At the r2SCAN+rVV10 level, CsTl3Mo2O8 [P-3m1] shows a mean electron mass of 1.06 m_e. At the r²SCAN level, the Ni-Sn-Bi compound Ni<sub>5</sub>SnBi [Cmcm, No. 63] shows a density of 9.88 g/cm³, a cohesive energy of 4.09 eV/atom and a states at Fermi level of 0.92 per eV per atom. At the HSE level, beryllium aluminum oxide (Be<sub>2</sub>Al<sub>2</sub>O<sub>5</sub>) [C222<sub>1</sub>, No. 20] shows a net moment of 0.00 μB/atom. At the HSE level, barium manganese sulfide (BaMn<sub>15</sub>S<sub>16</sub>) [R-3m, No. 166] shows a largest atomic moment of 4.47 μB, a magnetisation of 0.10 T and a lead of parallel spins over the best other order of -58 meV per magnetic atom. According to r2SCAN+rVV10, HgAu<sub>7</sub>TcSb<sub>7</sub>F<sub>48</sub> [P1, No. 1] has an energy of formation of -1.99 eV/atom. According to r2SCAN+rVV10, the (0001) surface of SnSbTeSeI [P321] has an ionization energy of 5.39 eV. According to HSE, ordered W<sub>0.5</sub>Mo<sub>0.5</sub>S<sub>2</sub> [Pnma, No. 62] has a theoretical least direct gap of 1.78 eV and a theoretical band gap with spin-orbit coupling of 1.46 eV. Measurements on W0.5Mo0.5S2 (alloy, 2H, P63/mmc) find a smallest direct gap of 1.94 eV (80 K, reflectance spectroscopy). Measurements on W0.5Mo0.5S2 (alloy, P63/mmc) find a band gap of 1.4 eV (photoluminescence at ambient conditions). At the HSE level, lithium vanadium molybdenum sulfide (LiVMo<sub>2</sub>S<sub>6</sub>) [P6<sub>3</sub>/mcm, No. 193] shows a theoretical band gap of 1.46 eV. According to derived from the study of a defect (r2SCAN, against HSE06's band edges), and from the study of self-trapping (r2SCAN, with the carrier's self-interaction removed), ordered Hf<sub>0.5</sub>Ti<sub>0.5</sub>O<sub>2</sub> [C2/c, No. 15] has a cost of replacing a hole by a proton of -1.54 eV. According to HSE, gallium molybdenum oxide (Ga<sub>2</sub>Mo<sub>3</sub>O<sub>12</sub>) [R-3, No. 148] has a theoretical least direct gap of 5.22 eV. According to HSE, Sb<sub>2</sub>O<sub>5</sub> [P2<sub>1</sub>, No. 4] has an energy of formation of -1.24 eV/atom. Experiment gives Sb2O5 (C2/c) a formation enthalpy of -234 kcal/mol (298 K). According to HSE06 without spin-orbit coupling, over all directions, magnesium beryllium indium telluride (Mg<sub>7</sub>Be<sub>15</sub>In<sub>2</sub>Te<sub>24</sub>) [P1, No. 1] (carriers: both) has a mean electron mass of 1.18 m_e. According to r²SCAN, platinum silicide (Pt<sub>3</sub>Si) [Pm-3m, No. 221] has an energy of formation of -0.48 eV/atom. When Pt3Si (phase not stated) is measured, the formation enthalpy is -210.9 kJ/mol. At the r2SCAN+U level, RbK6Mo3O13 [P-1] shows a density of 3.06 g/cm³ and an energy above competing phases of 47 meV/atom. At the r²SCAN level, the Ti-Ni-Rh compound TiNiRh<sub>2</sub> [P4<sub>2</sub>/mmc, No. 131] shows an energy of formation of -0.61 eV/atom. At the r²SCAN level, Yb<sub>3</sub>AsN [Pnma, No. 62] shows a theoretical band gap of 0.00 eV. At the r²SCAN level, the (0001) facet of Cd<sub>3</sub>SiO<sub>5</sub> [R3m, No. 160] (remark: may be polar) shows a surface energy of 0.89 J/m2. According to r2SCAN+rVV10, beryllium zirconium chloride (BeZr<sub>6</sub>Cl<sub>12</sub>) [R-3, No. 148] has an energy of formation of -1.96 eV/atom. At the r²SCAN level, cobalt telluride (CoTe<sub>2</sub>) [Pbcn, No. 60] shows an energy of formation of -0.14 eV/atom. In experiments on CoTe2 (Pnnm), the formation enthalpy is -19.5 kcal/mol (measured at 603-723 K, corrected to 298 K with estimated heat capacity change, emf cell). According to r²SCAN, rubidium zirconium sulfide (RbZr<sub>2</sub>S<sub>3</sub>) [P-3m1, No. 164] has a theoretical band gap of 0.00 eV. According to r²SCAN, RbBiO3 [Pnma] has an energy of formation of -1.18 eV/atom. According to r2SCAN+rVV10, cesium tantalum tin antimonide (Cs<sub>3</sub>Ta<sub>6</sub>Sn<sub>2</sub>Sb<sub>4</sub>) [C2/m, No. 12] has an energy of formation of -0.29 eV/atom. According to r2SCAN+rVV10, Hg3Te2Cl2 [I213] has a density of 7.63 g/cm³, an energy above competing phases of -58 meV/atom and a cohesive energy of 1.96 eV/atom. Experimentally, Hg3Te2Cl2 (I213) has a density of 7.12 g/cm³ (powder). At the r2SCAN+rVV10 level, Sr₂PdBON [P4/nmm, #129] shows an energy above competing phases of 24 meV/atom. According to r²SCAN, LiNbO3-type LiUO<sub>3</sub> has a volume of 12.8 Å³/atom. According to HSE, W<sub>3</sub>C<sub>15</sub>As<sub>2</sub>O<sub>15</sub> [P-1, No. 2] has a theoretical least direct gap of 2.57 eV and a theoretical band gap with spin-orbit coupling of 2.48 eV. At the r²SCAN level, the (112) facet of iron aluminum silicide (Fe<sub>3</sub>Al<sub>2</sub>Si<sub>4</sub>) [Cmcm, No. 63] (treated as non-magnetic) shows a surface energy of 2.02 J/m2. According to the study of adsorption in HSE06 (starting from r2SCAN's structures), the (100) surface of IrPd11Au4Sn12Sb4 [Cm] has an adsorption energy of H by HSE06 of -0.43 eV. According to r2SCAN+rVV10, Ba2HfO4 [I4/mmm] has a volume of 16.5 Å³/atom. At the HSE level, Rb2LuScO4 [Pmma] shows a theoretical least direct gap of 5.09 eV. At the r²SCAN level, the (0001) facet of hafnium titanium platinum boride (HfTi<sub>3</sub>PtB<sub>7</sub>) [P-3m1, No. 164] (slab: large) shows an adsorption energy of OH by r2SCAN of 0.83 eV. According to r²SCAN, copper aluminum oxide (CuAl<sub>5</sub>O<sub>8</sub>) [P4<sub>3</sub>32, No. 212] has a net moment of 0.00 μB/atom.